Computed values

DFT (r2SCAN) run on rhombohedral MoLi3O3F3 (R3, No. 146), (0001) plane strained biaxially by +1% finished: average volume per atom = 10.3 Å3/atom
DFT (LDA) run on tetragonal AlSb (P4_2/mnm, No. 136) finished: average volume per atom = 29.9 Å3/atom [measured: AlSb (F-43m): volume = 28.86 Å³/atom (diffraction)]
DFT (r2SCAN) run on cubic SrCaSi (F-43m, No. 216) (remark: without LO-TO splitting) finished: top zone-centre optical mode = 206 cm⁻¹
hybrid DFT (HSE06) run on monoclinic La4N2Te3 (C2/c, No. 15) finished: calculated minimum vertical band gap = 1.828 eV
hybrid DFT (HSE06) run on triclinic SnSi2P3 (P1, No. 1) (remark: doubtful: it includes the strain energy of another functional's geometry) finished: E_form = -0.07 eV atom⁻¹
rVV10 run on W4S5Se3 (P3m1) finished: E_form = -0.72 eV atom⁻¹
DFT (PBEsol) run on theta-TaN (P-6m2, No. 187), (10-10) plane strained biaxially by -0.75% finished: average volume per atom = 10.5 Å3/atom [measured: unstrained TaN (P-6m2): volume = 10.78 Å³/atom (diffraction)]
PBEsol+DMFT run on tetragonal AuVTi2 (P4/mmm, No. 123) finished: largest local d moment surviving at long times in the paramagnet = 0.491 μB, max. instantaneous d moment = 1.971 μB, quasi-particle mass in units of the bare band mass = 1.304
PET-OMat-S (machine-learned potential) run on tetragonal Cd2BaSb (P4mm, No. 99) finished: min. optical phonon freq. at Γ (imag. as negative) = 29.26 cm⁻¹
r2SCAN+rVV10 run on monoclinic CdPbSnO2Cl2 (Cm, No. 8) finished: E_form = -1.42 eV atom⁻¹
PBEsol+D3(BJ) run on Bi2OSe2 (Cmc21), on the lattice of Bi2OS2 finished: calculated band gap = 0.93 eV
r2SCAN-L run on monoclinic AlGaN2 (P2/m, No. 10) finished: calculated band gap = 2.06 eV